Cd1 S2 Zn1 (#156) / r2SCAN+D4 / atomic volume: 22.2 Å3/atom
Au1 Cu2 In1 Sn2 (#107), with the lattice vectors of AgCu₂AuSn₂ / LAK / electronic density of states near the Fermi level (within about 0.2 eV): 0.269 states/eV per atom
AgNi2BiO4 (C2/m) / r²SCAN / magnetic moment: 0.12 μB/atom
C1 Hf1 N2 Zr2 (#12), biaxial ε∥ = -0.5%, (001) plane / PBEsol / atomic volume: 11.9 Å3/atom
L10 NiFe, biaxial ε∥ = +0.75%, (001) plane / PBEsol / magnetic moment: 1.62 μB/atom [observed: unstrained NiFe (alloy, Fm-3m): saturation moment per atom 1.64 μB (magnetic induction)]
CsCl-type LiAu (#221), under +1.5% shear between [001] and [110] / PBEsol (remark: doubtful) / Fermi-surface average of vF: 8.829 10⁵ m/s
Ge3 Si1 (#187), uniaxial strain ∥ [0001]: -1% / LDA / lowest Γ-point phonon frequency excluding acoustic modes (imaginary reported as negative): 51.93 cm^-1
CoNiSi2 (Pmn21), +3% biaxial strain in the (100) plane / PBEsol / lattice parameter a: 2.979 Å / lattice parameter b: 5.320 Å / cell length c: 5.891 Å / D_calc: 6.181 g/cc / average nearest-neighbor distance: 2.272 Å / shortest bond length from Si to its first coordination sphere: 2.260 Å
Ca2 O6 Ru1 Sn1 (#123), with the lattice vectors of Pb₂RuSnO₆ / PBEsol / magnetic moment: 0.20 μB/atom
Al1 Ga1 Sb2 (#115) / WC / bulk modulus K: 54 GPa
Mn3 Ni3 Sn2 (#38), biaxial ε∥ = -2.4%, (001) plane / PBEsol / atomic volume: 12.8 Å3/atom
Co1 Nb2 Ni1 Si2 (#166) / vdW-DF-cx (remark: doubtful) / electronic density of states near the Fermi level (within about 0.2 eV): 0.508 states/eV per atom
L21 Rh₂MnSi / LDA / magnetic moment: 1.12 μB/atom
O3 W1 (#221), +1% biaxial strain in (001), no Poisson relaxation / PBEsol / elastic strain energy: 5.561 meV/atom / mean in-plane stress σ∥ (positive = tensile): 6.503 GPa
Cs1 In1 O2 (#194) / PBE / me*: 0.28 m₀
Nb2W3C2N3 (P-6m2), +2% biaxial strain in the (0001) plane / PBEsol / electronic density of states near the Fermi level (within about 0.2 eV): 0.265 states/eV per atom
InAuO (Cmme), -2.25% biaxial strain in the (001) plane / PBE / calculated bandgap: 0.00 eV
Ba2 O6 Ru1 Ti1 (#123) / PBE / D_calc: 6.608 g/cc / average nearest-neighbor distance: 2.169 Å / lattice parameter a: 4.013 Å / cell length c: 8.106 Å / mean Ba-site bond distance (CN = 12): 2.847 Å
Cd1 Te2 Zn1 (#26) / PET-MAD-S 1.6 (machine-learned potential) / atomic volume: 31.7 Å3/atom
Ca1 Mo1 O6 Sr2 (#225) / PBE / me*: 0.88 m₀
C2 Ge1 Sn2 (#44) / r2SCAN+rVV10 / electronic density of states near the Fermi level (within about 0.2 eV): 0.327 states/eV per atom
Hf1 O4 Zr1 (#115), biaxial ε∥ = +2.4%, (001) plane / MACE-MPA-0+D3(BJ) (machine-learned potential) / elastic strain energy: 21.97 meV/atom / mean in-plane stress σ∥ (positive = tensile): 12.52 GPa
Ti4NbN5 (R-3m) / SCAN (remark: doubtful: it includes the strain energy of another functional's geometry) / formation energy from the elements: -1.79 eV per atom
Hf1 Si8 Ti3 W3 Zr1 (#25), biaxial ε∥ = +2.4%, (001) plane / PET-OMAD-S (machine-learned potential) / atomic volume: 15.6 Å3/atom
Ca2SnO4 (Pbam) / PBE (remark: without LO-TO splitting) / highest optical phonon frequency at Γ: 580 cm^-1
I2 O8 Rb1 V1 (#2) / r²SCAN / largest atomic spin magnetic moment: 0.000 μ_B
Ba2 O9 Pb1 Sn3 (#123), uniaxial strain ∥ [100]: +2% / PBE / atomic volume: 14.6 Å3/atom
MoSeTe (P-6m2), -2.4% biaxial strain in the (0001) plane / rev-vdW-DF2 / lattice parameter a: 3.334 Å / cell length c: 13.71 Å / D_calc: 7.616 g/cc / average nearest-neighbor distance: 2.624 Å / shortest bond length from Se to its first coordination sphere: 2.547 Å / distance from selenium to the furthest atom in its first coordination sphere: 2.547 Å
Ga2AlBP4 (Pmm2) / LDA (remark: doubtful) / hole eff. mass (directional harmonic avg.): 0.863 m₀
Se2 Zr1 (#164), uniaxial strain ∥ [11̄00]: +2% / LDA / atomic volume: 23.9 Å3/atom
O3 Pb1 V1 (#99), AFM stacking of FM (001) layers / PBE+D3(BJ) / lattice parameter a: 3.793 Å / cell length c: 4.769 Å / D_calc: 7.408 g/cc / average nearest-neighbor distance: 1.943 Å [observed: O3 Pb1 V1 (layered tetragonal perovskite, P4mm): a = 3.8, c = 4.67 Å (powder, diffraction)]
Hg1 Se4 Si1 Zn1 (#82) / MS2 / me*: 0.17 m₀